Simulation summary

Zr2TiSi2 in P4/mbm was studied in r²SCAN, where its maximum local moment m_max equals 0.78 μB, its saturation magnetisation μ_0M_s equals 0.00 T, its magnitude of the spin polarisation P at the Fermi energy equals 0.00 % and its E(lowest non-FM order) − E(FM) equals -31 meV per magnetic atom.

The (110) surface of Ti5ZnSb2 in I4/mcm was studied in the study of adsorption in HSE06+D4 (starting from r2SCAN's structures), where its E_ads of CO (HSE06+D4) equals -4.027 eV.

Within r²SCAN, the (110) surface of La2Ir2O7 in Fd-3m is found to have a surface energy of 1.2 J/m².

The V_Ag⁰ defect in AgMgGaTe3 in Cm (μ_Ag at the Ag-rich limit) was studied in r²SCAN, where its formation energy equals 0.5 eV.

Within r²SCAN, 1T-chromium diselenide is found to have a sliding barrier ΔE_slide of 4.00 meV Å⁻² and an interlayer sliding barrier (at the harder gap if there are two) of 4.00 meV Å⁻².

Within r²SCAN, the (100) face of Sr2VCl6 in P21/c is found to have a surface energy of 0.3 J/m².

Within r2SCANh, Rb2Bi(IO3)5 in Aem2 is found to have a computed minimum direct band gap of 4.27 eV, a computed band gap including spin-orbit coupling of 3.91 eV, a calculated density of 5.20 g/cm^3 and an energy relative to competing phases of -3 meV/atom.

Co4Ga3Ge in Im-3m was studied in r²SCAN, where its rms electron velocity at the Fermi level equals 5.93 10⁵ m/s, its a-axis plasma frequency equals 4.49 eV, its plasma energy along the b direction equals 4.49 eV and its unscreened plasma frequency along c equals 4.49 eV.

Within r²SCAN, L21 Ru2VGe is found to have an incompressibility of 258 GPa.

HgAs2 in P-3m1 (no spin) was studied in r2SCAN+rVV10, where its mean atomic volume equals 27 Å^3/atom.

Pb4(CO3)Br6·H2O in P21/m (gap: HSE06, wavelength: 589, thickness: 500) was studied in r2SCAN with spin-orbit coupling, by independent particles and with the shift to HSE06's gap, where its polarization anisotropy of the absorption onset with spin-orbit coupling equals 0.08 eV, its absorption coefficient α at λ = 589 nm (SOC included) equals 0 per μm, its maximum theoretical photovoltaic efficiency of a 500 nm thick absorber layer including spin-orbit coupling equals 2.1 %, its IPA optical dielectric constant including spin-orbit interaction equals 5.33 and its Abbe number with SOC equals 12.1.

VFe4 in Fmmm was studied in r²SCAN, where its shear modulus of elasticity equals 69 GPa and its elastic modulus (E) equals 183 GPa.

Within r2SCAN+rVV10, the V_Ge⁰ defect in germanium ditelluride in I-42d (μ_Ge at the Ge-rich limit) is found to have a formation energy of 1.1 eV.

Nb48BeSi15 in P1 was studied in r²SCAN, where its magnetization M equals 0.0 μB/atom.

Li2MnSiO4 in Pmn21 was studied in HSE, where its computed minimum direct band gap equals 4.91 eV.

Within r²SCAN, MgAl2Se4 in R-3m is found to have an electronic dielectric permittivity εel (r2SCAN meta-GGA) of 5.39.

Within r2SCAN+U+rVV10, NbMoO4 in Cmmm is found to have a mean atomic volume of 12 Å^3/atom.

Within r2SCAN+rVV10, NaAgCl4 in P21/c is found to have an incompressibility of 18 GPa.

Within r²SCAN, Hf2Nb3Si4 in P21/c is found to have an incompressibility of 184 GPa.

Within r²SCAN, a neutral Cu vacancy in Cu2CdSnTe2S2 in Fmm2 is found to have a net moment change per monovacancy (ΔM_vac) of 0.00 μB.

Within r²SCAN, the (11-23) face of delafossite PdRhO2 is found to have an electron work function of 4.8 eV.

B2 ScRh in Pm-3m was studied in r²SCAN, where its mean atomic volume equals 17 Å^3/atom. Experimentally, it has a volume of 16.45 Å³/atom (diffraction).

Within r²SCAN, ScZn2Ge in P4/mmm is found to have a computed band-gap energy of 0.0 eV.

Sn2Te5 in C2/m was studied in r2SCAN+rVV10, where its shear modulus of elasticity equals 11 GPa and its elastic modulus (E) equals 29 GPa.